r2SCAN run on LiMgCr6GaC3 [P3m1] finished: shear modulus = 46 GPa, Young's modulus = 112 GPa
r2SCAN+rVV10 run on monoclinic NiCo₃S₄ [Cm] finished: magnetic moment = 0.0 μB per atom
r2SCAN+DMFT at 600 K run on monoclinic BaSr₂Ti₂VN₆ [P2₁/m], double counting: following, bands: r2scan, kelvin: 600 finished: magnetic ions' share of the states at the poorer edge of the gap by DMFT, taken as 0 if there is no gap or a wide band sets it = 0.00 %
r2SCAN run on ScF3 [Pnma] finished: bulk modulus = 95 GPa; vs experiment: ScF3 (Pm-3m): bulk modulus = 60 GPa (powder, high-pressure diffraction in silicone oil)
r2SCAN+DMFT on the frontier bands at 600 K, paramagnetic run on tetragonal SrCaCrTiO₆ [P4₂/n] finished: gap of the paramagnet by DMFT on the frontier bands = 1.2 eV, lasting local moment by DMFT on the frontier bands = 2 μB
derived from the RPA on formation and cohesion (on r2SCAN's orbitals) run on monoclinic CuHgF₇ [C2/c] finished: formation energy per F atom by the RPA = -1.29 eV
r2SCAN run on triclinic W₆Mn₂₃ [P1] finished: bulk modulus = 97 GPa
r2SCAN+rVV10 run on trigonal Li₂Mg₃BiSbTe [P3m1] finished: density = 4.18 g/cm³, energy above competing phases = 20 meV/atom, cohesive energy = 2.76 eV/atom